Calculated properties

crystal; space group; theory; V/N [Å3/atom]; measured
La2MgGa7; P-4m2, no. 115; DFT-r2SCAN; 20.8; -
Co3(P2O7)2; P-1, no. 2; r²SCAN+U; 12.5; -
Na2AgGdBr6; C2, no. 5; r²SCAN+rVV10; 29.6; -
Mn6ZnGe6; P6/mmm, no. 191; DFT-r2SCAN; 14.4; -
Mg2WMoN4; P-6m2; DFT-r2SCAN; 9.7; -
ordered Mg0.25Hg0.75S; P-43m, no. 215; r²SCAN+rVV10; 24.8; -
Ta6VMo; I4/mmm, no. 139; DFT-r2SCAN; 17.3; -
YbYAgS3; C2/m, no. 12; DFT-r2SCAN; 21.6; -
IrPt3Ge4; Pm; DFT-r2SCAN; 16.1; -
Ba2LaUO6; R-3, no. 148; r²SCAN+U; 17.7; -
ordered K0.75Na0.25Se; Immm, no. 71; r²SCAN+rVV10; 32.1; -
Hf6Fe16Si7; Fm-3m; DFT-r2SCAN; 13.3; -
Zr2Co3Ga4; Fmmm, no. 69; DFT-r2SCAN; 14.8; -
TaBe; Cmcm, no. 63; DFT-r2SCAN; 13.0; -
Pd8BAs2; C2/m, no. 12; DFT-r2SCAN; 14.4; -
SmIr2Si2; P4/nmm, no. 129; DFT-r2SCAN; 16.9; -
La5RhSe4; I4/mmm, no. 139; r²SCAN+rVV10; 27.9; -
CaSiP2; I-42d, no. 122; DFT-r2SCAN; 21.7; -
Ag2RhV2S6; P-1, no. 2; DFT-r2SCAN; 19.9; -
technetium(IV) bromide (TcBr4); P2/c, no. 13; r²SCAN+rVV10; 28.8; TcBr4 (Pbca): volume = 28.38 Å³/atom (157 K, diffraction)
Cu3Co3Te8; R-3m, no. 166; DFT-r2SCAN; 22.4; -
Cs2NaGdP2; Ibam, no. 72; r²SCAN+rVV10; 33.4; -
CrMnAl24; C2/m, no. 12; DFT-r2SCAN; 16.0; -
Hf5Ru4In; P4/mmm, no. 123; DFT-r2SCAN; 17.9; -
alpha-disodium disilicate; -; DFT-r2SCAN; 13.4; Na2Si2O5 (P21/c): volume = 13.09 Å³/atom (diffraction)
V6RuIr5; P2/m, no. 10; DFT-r2SCAN; 13.7; -
YZrBi; P4/nmm, no. 129; r²SCAN+rVV10; 26.4; -
Nb3MoMn2; P4/mmm; DFT-r2SCAN; 15.8; -
FrCr3Se3; P63/m; DFT-r2SCAN; 26.9; -
Cu2NiO4; I41/a, no. 88; r²SCAN+U; 9.6; -
BaCa2Au2; I4/mmm, no. 139; DFT-r2SCAN; 31.2; -
Rb3NaU3S8; R-3m; r²SCAN+rVV10; 28.9; -